Computed values

r2SCAN+rVV10 predicts that Tl2PtI4Cl2 (space group P42/mnm) has a heat of formation of -0.62 eV atom⁻¹.
r2SCAN+rVV10 gives AgCs2FrAt4 (space group I-42m, #121) a heat of formation of -1.19 eV atom⁻¹.
r2SCAN+rVV10 gives GaAuNa4 (space group I4/mcm, #140) a heat of formation of -0.08 eV atom⁻¹.
DFT-r2SCAN gives LiSiBO4 (space group I-4, #82) a heat of formation of -2.77 eV atom⁻¹.
DFT-r2SCAN predicts that GdAg2Si2 (space group I4/mmm) has a heat of formation of -0.41 eV atom⁻¹.
DFT-PBE predicts that H3OCl (space group R3m, #160) has a heat of formation of -0.90 eV atom⁻¹.
DFT-r2SCAN gives rhombohedral Fe17Gd2 a heat of formation of 0.00 eV atom⁻¹. Experiment gives it a formation enthalpy of -43.6 kJ/mol (at 298 K, by solution calorimetry).
r2SCAN+rVV10 gives As5N2S8Br5 (space group P1, #1) a heat of formation of -0.04 eV atom⁻¹.
DFT-PBE gives HBO (space group R-3c, #167) a heat of formation of -1.27 eV atom⁻¹. As measured, B3O3H3 (boroxin) has a formation enthalpy of -1262 kJ/mol (298 K).
r2SCAN+rVV10 predicts that KPF6 (space group P-3m1, #164) has a heat of formation of -3.01 eV atom⁻¹. Experimentally, KPF6 (phase not stated) has a formation enthalpy of -2337 kJ/mol.
HSEsol gives GaCd2AgS4 (space group I-4, #82) a heat of formation of -0.69 eV atom⁻¹.
r2SCAN+rVV10 predicts that SnMgNa2Se4 (space group P2/m, #10) has a heat of formation of -1.08 eV atom⁻¹.
DFT-r2SCAN gives W2LuB4 (space group Immm, #71) a heat of formation of -0.56 eV atom⁻¹.
r2SCAN+U gives FeMnBiSrO6 (space group R3, #146) a heat of formation of -2.04 eV atom⁻¹.
HSEsol gives Al2HgTe4 (space group I-42m, #121) a heat of formation of -0.48 eV atom⁻¹.
r2SCAN+rVV10 predicts that V2Nb4K4O17 (space group P-3m1, #164) has a heat of formation of -2.73 eV atom⁻¹.
r2SCAN+U predicts that Cr4Ge2O9 (space group R32, #155) has a heat of formation of -2.13 eV atom⁻¹.
DFT-r2SCAN gives Hf3BN (space group P21/m, #11) a heat of formation of -1.15 eV atom⁻¹.
DFT-r2SCAN gives In2Au4Y3 (space group Amm2, #38) a heat of formation of -0.87 eV atom⁻¹.
r2SCAN+rVV10 predicts that Th2ZrTe7 (space group P21/m) (no spin) has a heat of formation of -1.10 eV atom⁻¹.
DFT-r2SCAN predicts that GdCo2P2 (space group I4/mmm) has a heat of formation of -1.01 eV atom⁻¹.
r2SCAN+rVV10 gives Al3AuPt (space group P3m1, #156) a heat of formation of -0.71 eV atom⁻¹.
DFT-r2SCAN predicts that RaGe3 (space group P63/mmc) has a heat of formation of -0.32 eV atom⁻¹.
DFT-r2SCAN gives LiZnInP2 (space group P-4m2) a heat of formation of -0.50 eV atom⁻¹.